Computed values

DFT-PBEsol predicts that Ag₅Ca (F4̄3m) has a volume of 19 Å³ per atom. DFT-HSE06 predicts that Mo₆Ta (R3̄m) (+2% biaxial strain parallel to (0001)) has a volume of 16 Å³ per atom. r2SCAN+rVV10 gives AlBa₂Co (R3m) a volume of 35 Å³ per atom. r2SCAN+D3(BJ) gives O₄Ru (I4̄2m) (pressure: 3 GPa) a volume of 13 Å³ per atom. SCAN gives GaHfMoZr (P4mm) a volume of 18 Å³ per atom. DFT-r2SCAN predicts that Br₄Cs₅H (C2/m) has a volume of 46 Å³ per atom. DFT (LDA) gives TaVB4 (P6/mmm) a volume of 8 Å³ per atom. DFT-HSE06 predicts that RbAuSe (Cmcm) has a volume of 35 Å³ per atom. Experiment gives RbAuSe (Cmcm) a volume of 31.76 Å³/atom (diffraction). r2SCAN+rVV10 gives Co₄HfSi₄Ta (Cmmm) a volume of 13 Å³ per atom. AM05 gives ordered ZnS₀.₈₇₅Se₀.₁₂₅ (P3m1) a volume of 20 Å³ per atom. DFT-r2SCAN gives Ni₂PdSn₄ (R3̄m) (pressure: 16 GPa) a volume of 17 Å³ per atom. r2SCAN+rVV10 gives BeS₅Zn₄ (I4̄m2) a volume of 18 Å³ per atom.